First-principles data

GaBi2ScO6 (R-3, No. 148) | GGA-PBEsol (remark: without LO-TO splitting) | highest Γ-point phonon frequency: 666 cm-1
Ba2CdHgS4 (Pmn21) | MACE-MPA-0 (machine-learned potential) (remark: without LO-TO splitting) | highest Γ-point phonon frequency: 313 cm-1
Ni10ZrCa (P6/mmm, No. 191) | PET-OMat-S (machine-learned potential) (remark: without LO-TO splitting) | highest Γ-point phonon frequency: 367 cm-1
ordered Si0.5Ge0.5 (Fm-3m, No. 225), lattice parameters set to SiSn values | revPBE (remark: without LO-TO splitting) | highest Γ-point phonon frequency: 49 cm-1 [measured: Si0.5Ge0.5 (diamond-type random alloy, Fd-3m): highest zone-centre phonon 490 cm⁻¹ (film, 300 K, Raman scattering)]
GaAlSe3 (R-3) | MACE-MPA-0 (machine-learned potential) (remark: without LO-TO splitting) | highest Γ-point phonon frequency: 268 cm-1
GaIn2Sb3 (Imm2, No. 44) | PET-OMat-S (machine-learned potential) (remark: without LO-TO splitting) | highest Γ-point phonon frequency: 191 cm-1
HfSTe, 2D slab, in-plane εxx = εyy = -0.5% | GGA-PBEsol (remark: without LO-TO splitting) | highest Γ-point phonon frequency: 299 cm-1
GaAlP2 (R3m) | r²SCAN (remark: without LO-TO splitting) | highest Γ-point phonon frequency: 443 cm-1
ordered Ge1.5Si1.5N4 (C2, No. 5), +2.4% [001] uniaxial strain | GGA-PBEsol (remark: without LO-TO splitting) | highest Γ-point phonon frequency: 900 cm-1
Ni6PtCoSi4 (Pm, No. 6) | MACE-MPA-0 (machine-learned potential) (remark: without LO-TO splitting) | highest Γ-point phonon frequency: 370 cm-1
SnSi4CGe4 (R3m, No. 160) | GFN1-xTB (tight binding) (remark: without LO-TO splitting) | highest Γ-point phonon frequency: 498 cm-1
TaHfCSi (R3m, No. 160) | SevenNet-l3i5 (machine-learned potential) (remark: without LO-TO splitting) | highest Γ-point phonon frequency: 549 cm-1
phoenicochroite (Pb2CrO5), ε = +1.6% along [100], all other strain components zero | r²SCAN (remark: without LO-TO splitting) | highest Γ-point phonon frequency: 905 cm-1
c-BN, -2.4% (001) biaxial strain | GGA-PBE (remark: without LO-TO splitting) | highest Γ-point phonon frequency: 1081 cm-1 [measured: unstrained BN (F-43m): highest zone-centre phonon 1054 cm⁻¹]
W2Al3 (Fmmm) | GGA-PBE (remark: without LO-TO splitting) | highest Γ-point phonon frequency: 347 cm-1
In6PAs5 (P3m1, No. 156) | GFN1-xTB (tight binding) (remark: without LO-TO splitting) | highest Γ-point phonon frequency: 335 cm-1
SnRh4As (R-3m, No. 166) | PET-OMat-S (machine-learned potential) (remark: without LO-TO splitting) | highest Γ-point phonon frequency: 272 cm-1
hcp Pd (P63/mmc, No. 194), ε_biax = +2% in the (10-10) plane, all other strains zero | GGA-PBEsol (remark: without LO-TO splitting) | highest Γ-point phonon frequency: 198 cm-1
AgTi2 (I4/mmm, No. 139) | EAM (force field) (remark: without LO-TO splitting) | highest Γ-point phonon frequency: 242 cm-1
2H-GaAs, -0.75% [0001] uniaxial strain | GFN1-xTB (tight binding) (remark: without LO-TO splitting) | highest Γ-point phonon frequency: 217 cm-1 [measured: GaAs (P63mc): highest zone-centre phonon 267 cm⁻¹ (nanostructure, Raman scattering at room temperature)]
Ni3CoGe2Si2 (Pm, No. 6) | PET-OMat-S (machine-learned potential) (remark: without LO-TO splitting) | highest Γ-point phonon frequency: 384 cm-1
Pt2ZnSn (F-43m), at 8 GPa | GGA-PBEsol (remark: without LO-TO splitting) | highest Γ-point phonon frequency: 178 cm-1
Ge3Si5 (Amm2), +2% biaxial strain in the (100) plane | WC (remark: without LO-TO splitting) | highest Γ-point phonon frequency: 466 cm-1
In2TeP (Imma) | MACE-MPA-0 (machine-learned potential) (remark: without LO-TO splitting) | highest Γ-point phonon frequency: 222 cm-1